At the CAM-B3LYP level, Cs2Ag2NiPdSe4 [Pmm2] shows a calculated direct gap E$_g$,dir of 2.856 eV.
At the PBEsol level, a two-dimensional crystal of ordered GeSe$_{0.5}$Te$_{0.5}$ (uniaxially strained by +3% along a shortest lattice vector, transverse dimensions unchanged) shows an average electron effective mass of 0.10 m₀.
At the mBEEF level, tetragonal WRh$_3$ [I4/mmm] shows an electronic density of states near the Fermi level (within about 0.2 eV) of 0.603 states/eV per atom and an energy relative to the P63/mmc phase of 38.54 meV/atom.
According to PBEsol, hexagonal SrPtO$_3$ [P6$_3$/mmc] has an average electron effective mass of 0.85 m₀.
At the vdW-DF3-opt1 level, cubic Sc$_2$RhCu [Fm$\bar{3}$m] shows an electronic density of states near the Fermi level (within about 0.2 eV) of 0.650 states/eV per atom, an average Fermi velocity of 5.264 10⁵ m/s, a G$_{Hill}$ of 44.03 GPa, a polycrystalline Young's modulus (Hill) of 118.2 GPa, a single-crystal elastic constant C11 of 171.4 GPa and a single-crystal elastic constant C12 of 101.8 GPa.
According to rSCAN, cubic AgAuSn [F$\bar{4}$3m] has a volume of 22.5 Å³/atom.
At the PBEsol level, FeAl [Pnma] shows an electronic density of states near the Fermi level (within about 0.2 eV) of 0.739 states/eV per atom, a spin polarisation in the vicinity of the Fermi level of -40.28 % and a maximum local spin moment of 1.863 Bohr magnetons. Experiment gives FeAl (Pm-3m) an ordered moment of 0 μB (for Fe).
According to MACE-MPA-0 (machine-learned potential), tetragonal HfFeSi [P4/nmm] (remark: without LO-TO splitting) has a highest Γ-point phonon frequency of 377 1/cm.
At the EAM (force field) level, orthorhombic TaCoAg [Cmcm] (+1.6% axial strain along [010] at fixed cross-section) (remark: doubtful: it relaxed to a cell whose proportions differ from the given one's by over 8%) shows a strain energy of 2.121 meV/atom and an applied uniaxial stress (σ > 0 for tension) of 2.714 GPa.
According to r²SCAN, Heusler GdAg$_2$In (+6.75% [110]/[001] shear strain) has an electronic density of states near the Fermi level (within about 0.2 eV) of 0.346 states/eV per atom, an average Fermi velocity of 7.016 10⁵ m/s, a spin polarisation in the vicinity of the Fermi level of -17.01 %, a maximum local spin moment of 7.138 Bohr magnetons, a strain energy of 12.74 meV/atom and a shear stress component of 2.820 GPa.
According to PBEsol, cubic SrSiO$_3$ (strontium metasilicate) [Pm$\bar{3}$m] has a ΔE$_f$ of -2.92 eV per atom. When SrSiO3 (C2/c) is measured, the formation enthalpy is -1633.9 kJ/mol (298 K).
At the r²SCAN level, ThSi2-type YSi2 [I41/amd] (+3.6% biaxial strain in the (001) plane) (remark: doubtful) shows a strain energy of 3.521 meV/atom.